Computed values

With PBEsol+DMFT, we obtain for ZrRu4Si3 (space group #123) (same cell size and shape as ZrRu4Al3) a maximum long-time d-shell magnetic moment in the paramagnetic phase of 0.058 Bohr magnetons, a largest instantaneous d-electron local moment of 1.444 Bohr magnetons and a quasiparticle mass enhancement 1/Z of 1.089.
Calculations on Sc2GaAlN4 (space group #123) (external pressure of 1.5 GPa) with HSE12 yield a theoretical direct band gap of 2.296 eV.
Calculations on CsKH2I4 (space group #97) with HSE06+BSE yield an electron–hole binding energy of the lowest direct excitonic state of 0.667 eV, an excitation energy of the lowest-lying bright excitonic state of 4.071 eV and a n at 589 nm including e–h interaction of 2.080.
Calculations on Si7C (space group #121) (external pressure of 5 GPa) with r2SCAN yield a cell parameter a of 5.106 Å, a cell length c of 10.11 Å, a density of 2.629 g cm⁻³, an avg. NN distance rNN of 2.068 Å, a shortest bond length from Si to its first coordination sphere of 1.920 Å and a first-shell Si bond distance (max.) of 2.365 Å.
With PBEsol, we obtain for LiCdSeCl (space group #160) an elastic tensor component C33 of 39.67 GPa, an elastic tensor component C44 of 7.91 GPa, a Hill-averaged Poisson ratio of 0.350, a polycrystalline longitudinal sound velocity of 3.422 km s⁻¹, a speed of sound (shear waves, polycrystal) of 1.643 km s⁻¹ and a Debye temperature ΘD from the average sound velocity of 186.9 K.
With HSE06, we obtain for Sr2HgO3 (space group #166) a V/N of 19.2 A^3/atom.
With PBEsol, we obtain for Cs3CuF6 (space group #2) (external pressure of 2 GPa) (remark: without LO-TO splitting) a highest Γ-point phonon frequency of 485 1/cm.
With r2SCAN+D3(BJ)-ATM, we obtain for Al4GaN5 (space group #71) a V/N of 8.4 A^3/atom.
With PBEsol, we obtain for Li10N3Br (space group #187) (-1% (0001) biaxial strain) a V/N of 12.5 A^3/atom.
Calculations on Zn2TeSe (space group Cm) with HSE12 yield a speed of sound (shear waves, polycrystal) of 1.494 km s⁻¹ and a Debye temperature ΘD from the average sound velocity of 160.2 K.
With r2SCAN+D3(BJ), we obtain for Cu2TeI6 (space group #148) an E_form of -0.37 eV per atom.
Calculations on Ti2WAl3 (space group #166) with HSE06 yield a theoretical Eg of 0.00 eV.
Calculations on Ag5Sn (space group R32) (+3.6% biaxial strain in the (10-10) plane) with HSE12s yield an energy relative to the unstrained structure of 10.25 meV/atom and an avg. in-plane stress (+ = tension) of 3.235 GPa.
In experiments on WSe2 (P63/mmc), the volume is 20.15 Å³/atom (diffraction). With r2SCAN+D3(BJ), we obtain for 2H-tungsten(IV) selenide a V/N of 20.5 A^3/atom.
Calculations on copper trifluoride (space group #12) (-0.8% (001) biaxial strain) with r2SCAN+D3(BJ) (remark: without LO-TO splitting) yield a highest Γ-point phonon frequency of 522 1/cm.
Calculations on CrNiO3 (space group #148) with LDA (remark: doubtful: it includes the strain energy of another functional's geometry) yield an E_form of -1.72 eV per atom.